* Ba3Ge4 [Cmmm], -1% biaxial strain in the (001) plane: r2SCAN average volume per atom 31 Å³/atom [observed: unstrained Ba3Ge4 (Cmmm): volume = 31.12 Å³/atom (diffraction)]
* Bi4Nb4Cd3Mg [No. 38]: r2SCAN (remark: doubtful) mean density of states in a window of roughly ±0.4 eV centred on EF 0.475 states/eV per atom
* ZrCs2ClBr5 [No. 107]: PBEsol formation energy per atom -1.9 eV atom⁻¹
* Na3ClI2 [No. 44]: HSE06 (remark: doubtful: it includes the strain energy of another functional's geometry) formation energy per atom -1.5 eV atom⁻¹
* Fe2AlB2 [Cmmm], +3.6% uniaxial strain along [100], other dimensions held: MS-PBEl calculated VBM–CBM gap 0.0 eV [observed: unstrained Fe2AlB2 (Cmmm): band gap = 0 eV (metallic, no gap)]
* NiMnFe8 [No. 156]: r2SCAN net magnetic moment μ 2.7 μB/atom
* C10F8 [P21/c]: HISS (remark: doubtful: the k-points may have missed a band edge, or a crossing of bands) electron band mass 6.55 m_0
* ThNa2As2 [No. 164], on the lattice of Na2ThP2: PBEsol arithmetic mean of the Voigt and Reuss shear moduli 29.93 GPa, VRH Young's modulus 77.78 GPa, elastic constant C11 114.5 GPa, elastic constant C12 45.79 GPa, elastic constant C13 45.52 GPa
* MoAl3C4 [No. 166]: PET-MAD-S 1.6 (machine-learned potential) elastic constant C44 98.04 GPa, νH 0.339, polycrystalline longitudinal elastic wave velocity vl 8.310 km/s, speed of sound (shear waves, polycrystal) 4.105 km/s, Debye temperature (elastic) 642.8 K
* Sn6InCu [No. 148], -1.2% uniaxial strain along [1-100]: LDA mean density of states in a window of roughly ±0.2 eV centred on EF 0.469 states/eV per atom, strain energy 0.368 meV atom⁻¹, applied uniaxial stress (σ > 0 for tension) -0.470 GPa
* Ru6PtNi [No. 129]: SevenNet-0 (machine-learned potential) average volume per atom 14 Å³/atom
* Ir6FeRu [No. 123]: PBEsol net magnetic moment μ 0.0 μB/atom
* C5H6N2O5 [P-1], at 1 GPa: HSE06+D3(BJ) electron band mass 6.45 m_0
* Zn4Pd3AgBa2 [No. 21]: PBEsol mean density of states in a window of roughly ±0.2 eV centred on EF 0.483 states/eV per atom
* Mg2HfIn [P4/mmm]: MACE-MPA-0 (machine-learned potential) formation energy per atom -0.1 eV atom⁻¹
* ordered Sn0.5Si6.5Pb [No. 111], on the lattice of SnGe2Si13: MACE-MPA-0 (machine-learned potential) elastic constant C44 32.76 GPa, νH 0.388, polycrystalline longitudinal elastic wave velocity vl 5.753 km/s, speed of sound (shear waves, polycrystal) 2.466 km/s, Debye temperature (elastic) 297.7 K
* TaO2 (tantalum dioxide) [No. 88]: PBEsol calculated VBM–CBM gap 0.4 eV [observed: TaO2 (P42/mnm): band gap = 0.3 eV (film, spectroscopic ellipsometry)]
* Pd6TiGe6 [No. 191]: PBEsol+SOC calculated VBM–CBM gap 0.0 eV
* RuMnPt3Ni [P4mm], at 2 GPa: r2SCAN (remark: doubtful) mean density of states in a window of roughly ±0.2 eV centred on EF 0.913 states/eV per atom, electron spin polarization in an energy window around EF -30.34 %, highest spin magnetic moment among all atomic sites 4.010 Bohr magnetons
* Cs2CuIrCl6 [Fm-3m]: PBEsol (remark: doubtful: the gap is so narrow that the bands may be inverted) direction-averaged hole mass mh (harmonic mean) 2.094 m_0
* Co2P2O7 [C2/m]: r2SCAN a-axis lattice constant 6.506 Å, b lattice parameter 8.333 Å, unit-cell edge length c 4.471 Å, mass density 4.104 g cm⁻³, mean nearest-neighbour distance 1.622 Å, lattice parameter β (conventional cell) 103.0 °
* Pb3SiC [Ima2]: PBEsol calculated VBM–CBM gap 0.0 eV
* HgSn4Se5 [No. 139], on the lattice of Pb4HgSe5: PBEsol mean density of states in a window of roughly ±0.2 eV centred on EF 0.276 states/eV per atom
* In2O3 (indium oxide) [No. 60], +1.2% shear strain between [001] and [010]: r2SCAN calculated Eg^dir 1.549 eV [observed: unstrained In2O3 (cubic, Ia-3): band gap = 2.8 eV (direct)]